DFT results

[r²SCAN] MnP-type tungsten monophosphide (space group Pnma, #62): V/N = 14.6 Å3/atom; vs experimental value: volume 14.39 Å³/atom (diffraction)
[r²SCAN] Nb3Ru4In (space group R-3m), -0.75% biaxial strain in the (0001) plane: lattice parameter along the a axis = 4.438 angstrom, c = 22.17 angstrom, theoretical density = 10.51 g/cm3, mean distance to the closest neighbouring atom = 2.700 angstrom, shortest center-to-vertex distance in the Nb coordination polyhedron = 2.686 angstrom, maximum distance from Nb to its first-shell neighbors = 3.169 angstrom
[PBEsol] CsSrH3 (space group Pm-3m, #221), uniaxial strain ε = -1% along [001]: V/N = 22.0 Å3/atom
[AM05] Ag2CuIn2 (space group C2/m, #12): N(E) within ~0.2 eV of EF = 0.293 states/eV per atom
[optB88-vdW] IrGe (space group Pnma, #62): E_f = -0.28 eV/atom; vs experimental value: formation enthalpy -66.21 kJ/mol (direct synthesis calorimetry)
[BEEF-vdW] V4Nb2MoWTe16 (space group Amm2): N(E) within ~0.4 eV of EF = 0.534 states/eV per atom, electron spin polarization in an energy window around EF = 1.59 %, max. atomic spin moment ms = 1.098 μB
[r²SCAN] FeCo4In5 (space group P4/mmm, #123) (remark: doubtful): V/N = 15.5 Å3/atom
[PBEsol+DMFT] Co4NiAg3 (space group R-3m, #166): maximum long-time d-shell magnetic moment in the paramagnetic phase = 1.497 μB, largest instantaneous d-shell magnetic moment = 1.817 μB, mass enhancement factor = 5.520